| compound | space group | system | functional | theoretical band gap [eV] | expt. |
|---|---|---|---|---|---|
| rhombohedral lanthanum iron oxide | - | -2% uniaxial deformation along [11-20] | DFT-LDA | 0.00 | - |
| Ti3Nb3Ge4 | Amm2 | +2% biaxial strain in the (001) plane | LAK | 0.00 | - |
| monoclinic zirconium triselenide | P21/m | +0.8% uniaxial deformation along [001] | HSE06+D3 | 1.14 | ZrSe3 (P21/m): optical gap 1.1 eV (for indirect transitions, at room temperature, from a Tauc plot of absorption, on a single crystal) |
| SrCaPdNiAs4 | P1 | +1% uniaxial strain along [100] | DFT (PBEsol) | 0.00 | - |
| orthorhombic carbon dioxide | Pbcn | - | HSE12s | 8.64 | - |
| K3WO4F | P-43m | - | MS2 | 4.86 | - |
| monoclinic Mn2NbTe6 | C2/m | +0.8% (010) biaxial strain | HSEsol | 0.00 | - |
| orthorhombic HfMoNb2S8 | Imm2 | - | GFN1-xTB (tight binding) | 0.00 | - |
| orthorhombic CuIrNbRu | Pmmm | under biaxial strain of +2.4% in the (001) plane, other dimensions fixed | DFT (PBEsol) | 0.00 | - |
| triclinic C16H4F6P2Se2 | P-1 | - | HSE06+D3 | 2.14 | - |
| tetragonal Nb3Si2 | P4/mbm | under biaxial strain of +1.6% in the (100) plane, other dimensions fixed | LAK | 0.00 | - |
| monoclinic Ag4SSe3Te4Y4 | Pm | +1.8% [001]/[010] shear strain | MN12-SX | 2.32 | - |
| trigonal BaPb2Te3 | P-3m1 | +0.5% (0001) biaxial strain | DD-r2SCANH | 1.83 | - |
| Hf3PtS8 | P-3m1 | - | SCAN0 | 2.45 | - |
| orthorhombic BaMgSr2Te4 | Imma | - | HSE06 hybrid DFT | 2.10 | - |
| cubic strontium titanium trioxide | Pm-3m | +1.2% (111) biaxial strain | GW (G0W0@r2SCAN) | 3.36 | unstrained SrTiO3 (perovskite, Pm-3m): band gap 3.3 eV |